{"formula": "zinc-blende AlP", "sg": "F-43m", "xc": "SevenNet-l3i5+D3(BJ) (machine-learned potential)", "volume [Å³/atom]": 20.2}
{"formula": "(11-20) CuPt-ordered In2PAs surface", "case": "4.2 Å thick", "xc": "HSE06", "ionization energy [eV]": 5.62}
{"formula": "CoCu2", "sg": "C2/m", "case": "(110) surface, 4.7 Å film", "xc": "PBEsol", "density of states within about 0.2 eV of the Fermi level [states/eV per atom]": 0.970, "spin polarisation near the Fermi level [%]": -61.67, "largest spin moment on one atom [μB]": 1.856}
{"formula": "Fe3Co", "case": "(010) film, about 8 Å thick ({110} on the underlying cubic axes)", "xc": "PBE", "lattice constant a [Å]": 2.839, "lattice constant b [Å]": 8.057, "mean distance to the nearest neighbour [Å]": 2.427, "height between the outermost atoms [Å]": 6.080}
{"formula": "(010) M'-YTaO4 surface", "case": "16.3 Å thick", "xc": "PBEsol", "computed smallest direct gap [eV]": 4.218, "measured": "bulk YTaO4 (C2/c): optical gap = 5.0 eV (single crystal, absorption edge from Tauc plots of polarized transmittance)"}
{"formula": "(11-20) A-type Y2O3 surface", "case": "7.3 Å thick", "xc": "MACE-MPA-0 (machine-learned potential)", "surface energy [J/m2]": 1.35, "measured": "Y2O3 (cubic, Ia-3): mean surface energy = 1.66 J/m² (surface enthalpy)"}
{"formula": "(110) fluorite-type SrCl2 surface", "case": "7.3 Å thick", "xc": "SCAN", "computed smallest direct gap [eV]": 5.074, "measured": "bulk SrCl2 (Fm-3m): band gap = 7.5 eV"}
{"formula": "(010) orthorhombic TiNbSi4 surface", "sg": "Amm2", "case": "3.5 Å thick", "xc": "r²SCAN", "density of states within about 0.2 eV of the Fermi level [states/eV per atom]": 0.730}
{"formula": "monoclinic BiSc3SeTe5", "sg": "Cm", "xc": "r²SCAN+D3(BJ)+SOC", "remark": "doubtful: it includes the strain energy of another functional's geometry", "formation energy [eV/atom]": -1.02}
{"formula": "(111) L12 PtCu3 surface", "case": "10.8 Å thick", "xc": "PBE", "work function [eV]": 5.01}
{"formula": "rhombohedral Sc2AlBiO6", "sg": "R3", "xc": "SCAN", "hole mass (harmonic mean over directions) [m_e]": 1.802, "energy of mixing from Sc3BiO6 and Al3BiO6 in the R3 structure [meV/atom]": -12.11}
{"formula": "(100) orthorhombic ZnGeN2 surface", "sg": "Pna21", "case": "8.2 Å thick", "xc": "PBE", "remark": "doubtful: it includes the strain energy of another functional's geometry", "surface energy [J/m2]": 1.56}
{"formula": "(001) monoclinic Ni2Cu3 surface", "sg": "C2/m", "case": "15.9 Å thick", "xc": "PBEsol", "density of states within about 0.2 eV of the Fermi level [states/eV per atom]": 0.884, "spin polarisation near the Fermi level [%]": -34.76, "largest spin moment on one atom [μB]": 0.281}
{"formula": "Pt2GeSi", "sg": "Pmn21", "case": "(100) surface, 3.6 Å film", "xc": "PBE", "density of states within about 0.2 eV of the Fermi level [states/eV per atom]": 0.489}
{"formula": "monoclinic CdHgZn2S4", "sg": "Cm", "xc": "HSE06@PBE", "computed band gap [eV]": 1.92}
{"formula": "(110) CrB-type ZrSi surface", "case": "14.0 Å thick", "xc": "PBEsol", "mean distance to the nearest neighbour [Å]": 2.561, "distance between the film's outermost nuclei [Å]": 12.47, "shortest distance between two atoms [Å]": 2.421}
{"formula": "alpha-LiAlO2", "sg": "R-3m", "case": "Pb substituting for Al, under -0.75% of biaxial strain in the (0001) plane ({111} on the underlying cubic axes), 1 in 7", "xc": "HSE06@PBE", "computed gap between filled and empty levels [eV]": 1.090, "net spin moment of the cell [μB]": 0.999, "largest spin moment on one atom [μB]": 0.257}
{"formula": "Cu3AsSe4", "sg": "I-42m", "xc": "PW91", "density of states within about 0.4 eV of the Fermi level [states/eV per atom]": 0.390}
{"formula": "monoclinic Ti2TaNbC4", "sg": "P2/m", "case": "point defect V_Ti⁰ (site 2 of 2), 32-atom supercell, referenced to the pure elements", "xc": "PBE", "formation energy [eV]": 6.34}
{"formula": "BaAg2S2", "sg": "P-3m1", "case": "(11-20) surface, 6.5 Å film", "xc": "MACE-MPA-0 (machine-learned potential)", "surface energy [J/m2]": 0.40}
{"formula": "orthorhombic Co2NiSi6", "sg": "Immm", "case": "point defect Si_Co⁰, 36-site supercell", "xc": "PBE", "density of states within about 0.4 eV of the Fermi level [states/eV per atom]": 0.256}
{"formula": "trigonal Hf3MoW2C3N3", "sg": "P31m", "xc": "r²SCAN", "density of states within about 0.4 eV of the Fermi level [states/eV per atom]": 0.359}
{"formula": "In3NPAs", "sg": "P3m1", "case": "neutral N-on-P antisite (site 2 of 2), 36-atom cell, from the pure elements", "xc": "PBEsol", "remark": "doubtful: it includes the strain energy of another functional's geometry", "formation energy [eV]": 0.88}
{"formula": "monoclinic Cd2Zn3S5", "sg": "Cm", "case": "point defect V_S⁰ (site 1 of 5), 30-atom supercell, referenced to the pure elements", "xc": "PET-MAD-S 1.6 (machine-learned potential)", "formation energy [eV]": 2.51}